At the DFT-HSE06 level, ordered Cd0.8Zn0.2S (Cmc21) shows a theoretical band gap of 2.37 eV.
At the r2SCAN+rVV10 level, a (011)-oriented surface of PbTiO3 (lead titanate) (Amm2) shows a surface energy of 1.15 J/m2.
At the the study of a defect (r2SCAN, against HSE06's band edges) level, interstitial Fe in wurtzite GaN (P63mc) shows a defect's formation energy in mid-gap, under the growth that favours it of 4.94 eV and an interstitial's formation energy in mid-gap, from its element of 4.86 eV.
According to DFT-HSE06, olivine lithium nickel phosphate has a theoretical least direct gap of 5.70 eV. Measurements on it find an optical gap of 5.1 eV (powder, main absorption edge in diffuse reflectance).
At the DFT-r2SCAN level, a Ca5Ir3O12(10-10) slab (P-62m) shows a surface energy of 0.97 J/m2.
At the DFT-r2SCAN level, a β-lithium aluminide(111) slab (Fd-3m) shows a surface energy of 0.74 J/m2.
According to r2SCAN+rVV10, alpha″-cadmium arsenide has an elongation of the equilibrium shape of 1.01, a flatness of the equilibrium shape of 1, a share of the equilibrium shape on its main form of face of 89 %, a mean surface energy of the equilibrium shape of 0.489 J/m², a formation energy of a 5 nm particle of -0.045 eV per atom and a sphericity of the equilibrium shape of 0.88.
At the r2SCAN+rVV10 level, Li5GeAs3 (C2/c) shows a density of 3.39 g/cm³, an energy above competing phases of 40 meV/atom, a cohesive energy of 2.97 eV/atom and a states at Fermi level of 0.18 per eV per atom. Experiment gives Li5GeAs3 (Fm-3m) a density of 3.27 g/cm³ (x-ray density).